Calculations on RbCsO (Pnma, orthorhombic) with HSE yield a computed smallest direct gap of 3.58 eV.
With HSE, we obtain for α-quartz silicon(IV) oxide a computed smallest direct gap of 8.08 eV. In the lab, SiO2 (P42/mnm) shows an optical gap of 8.75 eV (single crystal, 290 K, optical absorption threshold).
Calculations on Pb11Ba5F32 (Pm, monoclinic) with PBE0 yield a computed smallest direct gap of 6.74 eV, a D_calc of 7.21 g/cm^3 and a formation energy ΔE_cp relative to the most competing phases of 26 meV atom⁻¹.
With r²SCAN, we obtain for LiCsAs2O6 (P1, triclinic) a computed smallest direct gap of 4.21 eV.
With HSE, we obtain for PaO2H (Fm-3m) a computed smallest direct gap of 1.91 eV.
With HSE, we obtain for Li3Y3Sb4 (I-43d) a computed smallest direct gap of 0.76 eV.
With r²SCAN, we obtain for elpasolite ScNaK2F6 (Fm-3m, cubic) a computed smallest direct gap of 7.92 eV.
With r²SCAN+rVV10, we obtain for Cu2HgHfTe4 (P-42m) a computed smallest direct gap of 0.95 eV.
With r²SCANh, we obtain for LaPb2Cl2F5 (Imm2, orthorhombic) a computed smallest direct gap of 5.23 eV and a D_calc of 6.91 g/cm^3.
With HSE, we obtain for Cr2Fe3Cu5S10 (P1, triclinic) a computed smallest direct gap of 1.54 eV and a D_calc of 4.19 g/cm^3.
With r²SCAN+rVV10, we obtain for AuCsF3 (I4/mcm, tetragonal) a computed smallest direct gap of 0.09 eV.
Calculations on Pb2KRbS3 (Cc, monoclinic) with HSE yield a computed smallest direct gap of 2.66 eV.